Calculated properties

| Compound | Space group | System | Method | Result | measured |
|---|---|---|---|---|---|
| BeZnSeTe | R3m, no. 160 | - | PBEsol | arithmetic mean of the Voigt and Reuss shear moduli 34.12 GPa; Hill Young's modulus E_H 86.59 GPa; C11 113.3 GPa; C12 39.09 GPa; C13 32.92 GPa | - |
| rock-salt LaS | Fm-3m | -2.4% biaxial strain in the (001) plane | r2SCAN | mean density of states in a window of roughly ±0.2 eV centred on E_F 0.527 states/eV per atom; Fermi-surface average of v_F 7.412 10⁵ m/s; direction-averaged Drude plasma frequency 6.012 eV; intraband plasma energy for polarisation parallel to the basal plane 6.113 eV; c-axis Drude plasma frequency 5.806 eV; direction-averaged ρλ 11.09 10⁻¹⁶ Ω m² | - |
| β-gallium(III) nitride | - | - | PET-OMAD-S (machine-learned potential) | Poisson's ratio (Voigt–Reuss–Hill average) 0.265; longitudinal sound speed in the polycrystalline material 7.159 km/s; polycrystalline shear wave velocity 4.049 km/s; elastic Debye temperature θ_D 596.0 K | GaN (P63mc): longitudinal speed of sound 7.8 km/s (from the single-crystal elastic constants), transverse speed of sound 4.44 km/s (from the single-crystal elastic constants); GaN (wurtzite, P63mc): Poisson's ratio 0.23, Debye temperature 600 K |
| TaVMoP3 | P-6 | - | PBEsol | incompressibility 212 GPa | - |